Computed values

Ag in #166, (11-20) surface plane, 4.3 Å thick layer
functional: DFT-PBEsol
surface energy σ: 1.2 J/m²
expt.: Ag (Fm-3m): mean surface energy 1.14 J/m²

AlN in #36, substitutional cadmium impurity at the aluminum site (Cd_Al), 12.5% Cd doping, +3% biaxial strain in the (10-10) plane
functional: DFT-PBEsol
cell spin magnetic moment: 1 Bohr magnetons
largest atomic spin magnetic moment: 0.188 Bohr magnetons

GaAlO3 in R3c, (11-20) surface, 7.3 Å film
functional: PBE+D3(BJ)
E_vac − E_CBM: 4.6 eV

ordered MoS0.25Se1.75 in #6
functional: PBE+D3(BJ)
cell parameter a: 5.643 Å
length of lattice vector b: 3.259 Å
unit-cell parameter c: 12.65 Å

orthorhombic WTe2, 2D sheet, 2L
functional: optB86b-vdW
E_vac − EF: 4.6 eV
expt.: WTe2 (Pmn21): work function 4.9 eV ((001) face, laser ARPES)

covellite CuS in #194, (0001) surface plane, 13.7 Å thick layer
functional: DFT-PBEsol
remark: doubtful: it includes the strain energy of another functional's geometry
surface energy σ: 0.6 J/m²

NiSi2 in #225, (110) surface plane, 3.8 Å thick layer
functional: DFT-r2SCAN
average DOS within approximately ±0.2 eV of the Fermi level: 0.291 states/eV per atom

W6Cr7 in #166
functional: DFT-PBE
atomic volume: 14 A^3/atom

Nb2CN in #44, (100) surface plane, 9.0 Å thick layer
functional: DFT-PBE
nearest-neighbor distance averaged over all atoms: 2.152 Å
slab thickness between the outermost nuclei: 7.308 Å
min. internuclear distance: 2.020 Å

CaCo2As2 in #139, (100) surface plane, 8.0 Å thick layer
functional: WC
average DOS within approximately ±0.2 eV of the Fermi level: 0.678 states/eV per atom
largest atomic spin magnetic moment: 0.002 Bohr magnetons

Ta12Ga3Ge in Fm-3
functional: DFT-PBE
average DOS within approximately ±0.4 eV of the Fermi level: 1.136 states/eV per atom
energy relative to the composition-weighted average of Ta3Ge and Ta3Ga in their Pm-3n forms: 2.044 meV/atom

Si6C5Ge in #8, substitutional arsenic impurity at the carbon site (As_C) (site 3 of 5), 1/15 substitution
functional: GFN1-xTB (tight binding)
average DOS within approximately ±0.4 eV of the Fermi level: 0.143 states/eV per atom

CdO, slab model of the (001) surface, roughly 12 angstroms thick
functional: DFT-PBE
remark: doubtful
average DOS within approximately ±0.2 eV of the Fermi level: 0.051 states/eV per atom

TaVO5 in #11, 2D sheet, layer number N = 1
functional: PBE+D3(BJ)
E_f: -2.5 eV atom⁻¹

SnGe4C in #156, substitutional indium impurity at the tin site (In_Sn), 1/4 substitution
functional: DFT-r2SCAN
average DOS within approximately ±0.4 eV of the Fermi level: 0.155 states/eV per atom

WSSe in #164, 2D sheet, 2L
functional: DFT (LDA)
reciprocal of the direction-averaged inverse hole effective mass: 1.270 m_0